First-principles data

Q: What does HSE06 give for arsenic at the gallium position in rhombohedral ZnGaInO₄ (R3m, no. 160) (1 in 4)?
A: The calculated largest energy gap near the Fermi level is 1.770 eV and the calculated HOMO-LUMO energy gap ΔEHL is 1.770 eV.
In the lab, undoped ZnGaInO4 (R-3m) shows a band gap of 3.27 eV (powder, optical gap).

Task: estimate the PBEsol result for tellurium at the selenium position (site 5 of 5) in monoclinic Zn₅MgSSe₅ (Pm, no. 6) (1 in 10).
Answer: calculated largest energy gap near the Fermi level 1.225 eV and calculated HOMO-LUMO energy gap ΔEHL 1.225 eV

Task: estimate the TPSSh result for a neutral vacancy on the hydrogen sublattice in hexagonal LaHBr₂ (P6₃/mmc, no. 194) (32-atom cell).
Answer: calculated largest energy gap near the Fermi level 2.856 eV, calculated HOMO-LUMO energy gap ΔEHL 1.300 eV, net spin magnetisation per cell 1 Bohr magnetons and max. atomic spin moment ms 0.123 Bohr magnetons

Q: What does HSE06 give for barium at the rubidium position in tetragonal ordered Rb₀.₅K₀.₅CaSb (P4mm, no. 99) (1 in 4) (remark: doubtful)?
A: The calculated largest energy gap near the Fermi level is 1.895 eV, the net spin magnetisation per cell is 0.250 Bohr magnetons and the max. atomic spin moment ms is 0.010 Bohr magnetons.